Al2 Ba1 O4 (space group No. 5), -3.6% [001] uniaxial strain; PBEsol; volume 14.6 A^3/atom; vs measured: unstrained Al2 Ba1 O4 (P6322): volume = 14.88 Å³/atom (diffraction)
P1 S3 Sb2 Sc6 (space group No. 12); r²SCAN+SOC; volume 20.4 A^3/atom
Co2 Dy1 Ti2 (space group No. 139), -1.5% [100] uniaxial strain; PBEsol; volume 16.2 A^3/atom
C3 Ta1 V1 W1 (space group No. 146); r²SCAN+SOC; volume 10.4 A^3/atom
CuPd (space group P-6m2); SCAN+rVV10; volume 13.2 A^3/atom; vs measured: CuPd (Pm-3m): volume = 13.34 Å³/atom (diffraction)
3R-InSe; PET-OMAD-S+D3(BJ) (machine-learned potential); volume 27.3 A^3/atom
Hg1 In1 P1 Te1 (space group No. 160), +1.5% isotropic strain within the (10-10) plane; HSE06; volume 30.5 A^3/atom
Ge2 S2 Se4 Te1 (space group No. 5), -2% [010] uniaxial strain; r²SCAN+rVV10; volume 23.8 A^3/atom
CdGe2ZnO4 (space group Pm); MACE-MPA-0 (machine-learned potential); volume 15.8 A^3/atom
Ag2 Cu2 Y1 Zn2 (space group No. 44); HSE06; volume 16.8 A^3/atom
As1 Be2 P3 Si2 (space group No. 5); HSE06; volume 17.1 A^3/atom
Ge1 Si2 Sn1 (space group No. 8); vdW-DF3-opt2; volume 24.2 A^3/atom
211 MAX phase V2AlC, -1% isotropic strain within the (11-20) plane; MACE-MPA-0 (machine-learned potential); volume 11.9 A^3/atom
Fe2 O5 (space group No. 12); HSE03 (remark: not the ground state; doubtful); volume 10.7 A^3/atom
LaLu3N2Se2F2 (space group Cm), +1% biaxial strain in the (010) plane; r2SCAN; volume 19.2 A^3/atom
Ru2AgCu5 (space group P4/mmm); PET-OMat-S (machine-learned potential); volume 13.2 A^3/atom